Formula & Space group & System & Theory & Remark & Result & measured \\
\hline
K2NiF4-type Ca2SiO4 & - & W at the Ca position, 1/10 substitution & r2SCAN & doubtful & largest local spin magnetic moment μ_spin 1.183 μ_B & - \\
InAlSe3 & Cc, #9 & Ge at the In position, 1/6 substitution & LDA & - & computed largest gap near E_F 0.580 eV; computed ε(lowest unoccupied) − ε(highest occupied) 0.000 eV & - \\
Pt3NiAl4 & P4/mmm, #123 & neutral Pt monovacancy (8-fold site), 32-atom simulation cell & HSE06 & - & density of electronic states g(E) within roughly 0.4 eV on either side of the Fermi level 0.296 states/eV per atom & - \\
ordered InAs0.2Sb0.8(11-20) & R-3m, #166 & film 8.4 angstroms in thickness & r2SCAN & doubtful: it includes the strain energy of another functional's geometry & surface energy γ 0.4 J m-2 & - \\
HfZrVSe6 & R3, #146 & - & r2SCAN+D3(BJ) & - & spin polarization near the Fermi level 70.90 %; largest local spin magnetic moment μ_spin 1.493 μ_B & - \\
TiZn6 & R-3m & (0001) surface, 13.8 Å film & r2SCAN & - & vacuum work function 3.9 eV & - \\
Pd6Zn2B & Fm-3m, #225 & - & BEEF-vdW & doubtful: it includes the strain energy of another functional's geometry & ΔE_f -0.4 eV/atom & - \\
KCu3Se2 & C2/m, #12 & Zn at the Cu position (9-fold site), 1/18 substitution & PBEsol & - & substitutional energy 0.4 eV & - \\
Ir7Rh2 & P-31m & (11-20) surface, 9.4 Å film & HSE06 & - & density of electronic states g(E) within roughly 0.2 eV on either side of the Fermi level 0.823 states/eV per atom & - \\
PdAl2 & Pnma, #62 & Ag at the Pd position, 1/8 substitution & TM & - & density of electronic states g(E) within roughly 0.4 eV on either side of the Fermi level 0.251 states/eV per atom & - \\
Sc4SbTeS3 & Cm, #8 & - & LDA & doubtful: it includes the strain energy of another functional's geometry & ΔE_f -1.7 eV/atom & - \\
Sr3Ta2TiO9 & P-3m1, #164 & - & PBEsol & - & K_0 188 GPa & - \\
TiMo3(010) & Cmmm, #65 & film 9.0 angstroms in thickness & r2SCAN & - & mean distance to the closest neighbouring atom 2.682 angstrom; extent of the slab's atomic coordinates along the surface normal 6.831 angstrom; shortest interatomic distance 2.663 angstrom & - \\
Ti5Mo & P-1 & (001) surface, 6.6 Å film & WC & - & vacuum work function 3.6 eV & - \\
YCu4Ga8 & C2/m, #12 & neutral C at an interstitial site, 26-atom simulation cell & r2SCAN & - & maximum atomic displacement in the host lattice 0.142 angstrom & - \\
CdTe & Pbca & (110) surface, 9.0 Å film & r2SCAN+rVV10 & - & ionization energy 5.8 eV & CdTe (F-43m): ionisation energy = 5.8 eV ((110) face) \\
Ga3Al5N7As & Cm, #8 & neutral Li at an interstitial site, 32-atom cell, chemical potentials of the pure elements & BLYP & doubtful: it includes the strain energy of another functional's geometry & formation energy E_f 2.0 eV & - \\
BeAg2Cl4 & I-42m, #121 & - & PBEsol & - & atomic volume 25 Å³/atom & - \\
CrFe2Rh & I4/mmm & - & PBEsol & doubtful & elastic constant C12 77.93 GPa; elastic constant C13 84.05 GPa; elastic constant C33 256.5 GPa; elastic constant C44 149.7 GPa; largest local spin magnetic moment μ_spin 2.120 μ_B; polycrystalline Poisson's ratio ν (Hill average) 0.157 & - \\
ordered Hf0.5Ti0.5Br3 & P-31m, #162 & neutral H at an interstitial site, 24-atom cell, chemical potentials of the pure elements & rVV10 & doubtful & formation energy E_f 0.5 eV & - \\
SnBiSbTe4 & - & neutral Sn-on-Sb antisite in a sheet, 28-atom cell, chemical potentials of the pure elements & PET-OMat-S (machine-learned potential) & - & formation energy E_f -0.3 eV & - \\
beta-cristobalite-type GeO2 & I-42d, #122 & - & PBEsol & doubtful: two programs disagree under PBEsol & atomic volume 16 Å³/atom & GeO2 (P42/mnm): volume = 9.26 Å³/atom (diffraction) \\
LaLu3Te2SeS & Pm, #6 & - & LDA & doubtful: it includes the strain energy of another functional's geometry & ΔE_f -1.6 eV/atom & - \\
TlHBr2(100) & I4/mcm, #140 & film 14.7 angstroms in thickness & HSE06 & - & extent of the slab's atomic coordinates along the surface normal 14.60 angstrom; shortest interatomic distance 1.467 angstrom & - \\
CaRu6P4 & P-6m2 & - & r2SCAN & - & density of electronic states g(E) within roughly 0.4 eV on either side of the Fermi level 0.527 states/eV per atom & - \\
ScW2Fe9 & R-3m, #166 & neutral W monovacancy, 36-atom cell, chemical potentials of the pure elements & SevenNet-l3i5 (machine-learned potential) & - & formation energy E_f 2.6 eV & - \\
Mg3Pb5S8 & Amm2, #38 & neutral S monovacancy (site 6 of 6), 32-atom simulation cell & r2SCAN & - & computed largest gap near E_F 0.732 eV; computed ε(lowest unoccupied) − ε(highest occupied) 0.732 eV & - \\
Mg2Rh3In & Cmmm, #65 & - & PBEsol & - & atomic volume 15 Å³/atom & - \\
SmTlS2 & R-3m & - & PBEsol & - & net magnetization 1.3 μB/atom & - \\
GaScO3 & R3c, #161 & - & HSE06 & - & atomic volume 11 Å³/atom & - \\
PbCdZn2Se4 & I-4 & - & PBEsol & - & computed bandgap 0.8 eV & - \\
HfPt2S3Se3 & Cm & sheet, 1 layer & r2SCAN+rVV10 & doubtful & EA 4.9 eV & - \\